At the r2SCAN level, Zr5TaN6 in C2/m shows an average volume per atom of 11.8 Å^3/atom.
At the r2SCAN+rVV10 level, orthorhombic TeSeO4 in Ima2, orthorhombic shows an average volume per atom of 15.2 Å^3/atom. In the lab, TeSeO4 (P1) shows a volume of 15.14 Å³/atom (diffraction).
At the r2SCAN+rVV10 level, rhombohedral Bi3Y4S in R-3m, rhombohedral shows an average volume per atom of 28.4 Å^3/atom.
According to HSE06, orthorhombic Cu2GeSe3 in Imm2, orthorhombic has an average volume per atom of 21.9 Å^3/atom. As measured, Cu2GeSe3 (Cc) has a volume of 21.48 Å³/atom (293 K, diffraction).
At the r2SCAN+rVV10 level, monoclinic Tc4Mo18Nb3S47 in Cm, monoclinic shows an average volume per atom of 18.2 Å^3/atom.
According to r2SCAN+D4, TaTe2 in C2/c has an average volume per atom of 29.1 Å^3/atom. In experiments on TaTe2 (C2/m), the volume is 26.32 Å³/atom (diffraction).
At the r2SCAN level, orthorhombic Rh5Nb in Cmmm, orthorhombic shows an average volume per atom of 14.3 Å^3/atom.
According to r2SCAN+rVV10, Ga2SeS in P-3m1 has an average volume per atom of 23.1 Å^3/atom.
According to r2SCAN+rVV10, In2WO4 in P212121 has an average volume per atom of 18.6 Å^3/atom.
According to r2SCAN, Mg3BeAl4Si4C9 in Cmcm has an average volume per atom of 10.5 Å^3/atom.
At the r2SCAN+rVV10 level, orthorhombic TlSmSi in Cmcm, orthorhombic shows an average volume per atom of 24.3 Å^3/atom.
At the HSE06 level, monoclinic ZnMg2Te3O12 in C2/m, monoclinic shows an average volume per atom of 11.7 Å^3/atom.
At the HSE06 level, orthorhombic V3Si2O8 in Cmce, orthorhombic shows an average volume per atom of 10.1 Å^3/atom.
At the r2SCAN level, tetragonal BeHg3S4 in I-42m, tetragonal shows an average volume per atom of 22.4 Å^3/atom.
At the r2SCAN level, tetragonal Cd4Pt4Cs in P4/mmm, tetragonal shows an average volume per atom of 21.4 Å^3/atom.
At the r2SCAN level, orthorhombic In2Ir in Fddd, orthorhombic shows an average volume per atom of 20.0 Å^3/atom.
At the r2SCAN level, rhombohedral TcZr7Pb7BaO24 in R3, rhombohedral shows an average volume per atom of 14.3 Å^3/atom.
According to r2SCAN, orthorhombic FeLaB4 in Pbam, orthorhombic has an average volume per atom of 10.9 Å^3/atom.
According to r2SCAN, rhombohedral ZnNi4Ge3 in R3, rhombohedral has an average volume per atom of 12.4 Å^3/atom.
According to r2SCAN+rVV10, hexagonal V3TaSe8 in P-6m2, hexagonal has an average volume per atom of 21.0 Å^3/atom.
At the HSE06 level, monoclinic PdCd20Se21 in C2/m, monoclinic shows an average volume per atom of 23.1 Å^3/atom.
At the r2SCAN level, monoclinic ZrZnRb2SeS3 in Cm, monoclinic shows an average volume per atom of 25.7 Å^3/atom.
According to r2SCAN, Y2Zr3N4 in R-3m has an average volume per atom of 14.7 Å^3/atom.
According to r2SCAN, tetragonal AlGa2Ir2Fe in P4/nmm, tetragonal has an average volume per atom of 13.5 Å^3/atom.